{"formula": "antiperovskite Mn3GaC", "xc": "DFT-LDA", "density of states within about 0.2 eV of the Fermi level [states/eV per atom]": 0.790, "spin polarisation near the Fermi level [%]": -39.51, "largest spin moment on one atom [μB]": 1.478, "experimental value": "ordered moment 1.54 μB (powder, for Mn, 150 K, neutron diffraction)"}
{"formula": "TaO2", "sg": "I41/a", "xc": "PET-OMat-S (machine-learned potential)", "volume [Å³ per atom]": 12.0}
{"formula": "K2MnPI", "sg": "Ima2", "case": "(100)-plane biaxial strain: +2%", "xc": "DFT (PBE)", "remark": "not the ground state", "lattice constant a [Å]": 6.615, "lattice constant b [Å]": 7.763, "lattice constant c [Å]": 13.80, "density [g/cm³]": 2.727, "mean distance to the nearest neighbour [Å]": 2.951, "shortest distance from P to its first shell of neighbours [Å]": 2.370}
{"formula": "LiBr", "sg": "Pm-3m", "xc": "PET-OMAD-S+D3(BJ) (machine-learned potential)", "energy relative to the rocksalt structure [meV/atom]": 280.5}